Compound & Space group & Case & expt. & Method & Volume per atom [Å³ per atom] \\
\hline
muriate of potash (KCl) & - & - & volume = 31.08 Å³/atom (298 K, diffraction) & MS2 & 31.4 \\
cubic dirubidium sulfide & - & at 4 GPa & Rb2S (Fm-3m) at ambient pressure: volume = 37.31 Å³/atom (diffraction) & DFT (LDA) & 31.0 \\
brucite MgH2O2 & P-3m1 & at 3 GPa & MgH2O2 (P-3m1) at ambient pressure: volume = 8.20 Å³/atom (diffraction) & r2SCAN+D4 & 7.4 \\
rocksalt baria & - & - & - & DFT-PBEsol & 20.7 \\
B$_{4}$MgTi & Pmmm & - & - & PET-OMAD-S (machine-learned potential) & 8.9 \\
Li4ZnCd3As4 & P-43m & - & - & DFT-PBEsol & 19.4 \\
MgO$_{2}$Zn & P4/mmm & - & - & AM05 & 9.6 \\
hcp elemental cadmium & - & - & volume = 21.59 Å³/atom (diffraction) & PBE+D4 & 21.3 \\
aluminium nitride (AlN) & - & at 6 GPa & AlN (P63mc) at ambient pressure: volume = 10.43 Å³/atom (diffraction) & MEAM (force field) & 10.2 \\
antifluorite disodium selenide & - & - & volume = 26.31 Å³/atom (diffraction) & DFT-r2SCAN & 26.0 \\
Hg$_{3}$Te$_{4}$Zn & P$\bar{4}$3m & - & - & PET-OMAD-S (machine-learned potential) & 32.9 \\
hexagonal close-packed lutecium & - & - & volume = 29.50 Å³/atom (diffraction) & DFT-PBE & 29.1 \\